Computed values

We ran DFT (PBEsol) on tetragonal ordered Sb₀.₅As₂.₅Ga₂ (I4̄) (remark: without LO-TO splitting) and found that its highest zone-center phonon frequency is 248 cm⁻¹. We ran MACE-MPA-0+D3(BJ) (machine-learned potential) on K2TaNbO6 (Fm-3m) and found that its volume is 13.0 Å³ per atom. When rock-salt GaAs (Fm-3m) is calculated with rSCAN, the volume is 18.9 Å³ per atom. Experimentally, GaAs (F-43m) has a volume of 22.59 Å³/atom (diffraction). We ran DFT-LDA on cubic cesium germanium bromide (Pm3̄m) (in the unit cell of CsSnBr₃) and found that its calculated smallest direct gap is 0.835 eV. We ran MACE-MPA-0+D3(BJ) (machine-learned potential) on Ti3GeO8 (Cmmm) (on the lattice of Sn3GeO8) (remark: without LO-TO splitting) and found that its highest zone-center phonon frequency is 669 cm⁻¹. We ran rev-vdW-DF2 on TiNbN2 (P4/mmm) (+1% uniaxial strain along [001], other dimensions held) and found that its density of states within about 0.2 eV of the Fermi level is 0.457 states/eV per atom, its mean Fermi velocity is 8.015 10⁵ m/s, its energy relative to the unstrained cell is 2.045 meV/atom and its uniaxial stress, positive in tension is 6.321 GPa. We ran SevenNet-l3i5 (machine-learned potential) on monoclinic ordered In₀.₅Al₁.₅O₃ (Pm) (remark: without LO-TO splitting) and found that its highest zone-center phonon frequency is 1093 cm⁻¹. We ran PET-OMAD-S (machine-learned potential) on anatase-type tin dioxide (I4₁/amd) and found that its elastic constant C44 is 28.95 GPa, its Poisson's ratio (Hill average) is 0.365, its longitudinal speed of sound in a polycrystal is 5.887 km/s, its transverse speed of sound in a polycrystal is 2.710 km/s and its elastic Debye temperature is 379.7 K. In the lab, SnO2 (P42/mnm) shows a Poisson's ratio of 0.29 (single crystal, Voigt-Reuss-Hill average of ultrasonic elastic constants). In the lab, SnO2 (rutile, P42/mnm) shows a longitudinal speed of sound of 7.02 km/s, a transverse speed of sound of 3.75 km/s (polycrystal) and a Debye temperature of 563 K. When CuAlCr4S8 (F-43m) (at 8 GPa) is calculated with DFT (PBEsol), the lattice constant a is 9.610 Å, the density is 4.154 g/cm³, the mean distance to the nearest neighbour is 2.238 Å, the shortest distance from Al to its first shell of neighbours is 2.223 Å, the longest distance from Al to its first shell of neighbours is 2.223 Å and the change in volume is -6.494 %. In experiments on CuAlCr4S8 (F-43m) at ambient pressure, a = 9.941 Å (300 K, synchrotron powder XRD). We ran PBEsol+U on orthorhombic magnesium molybdate (Cmcm) and found that its volume is 13.2 Å³ per atom. In experiments on MgMoO4 (C2/m), the volume is 13.23 Å³/atom (293 K, diffraction). We ran DFT (PBEsol) on rhombohedral Ga₂InYO₆ (R3) and found that its volume is 11.7 Å³ per atom. We ran DFT (PBE) on orthorhombic NbScLa₂ (Pmm2) and found that its formation energy is 0.44 eV per atom.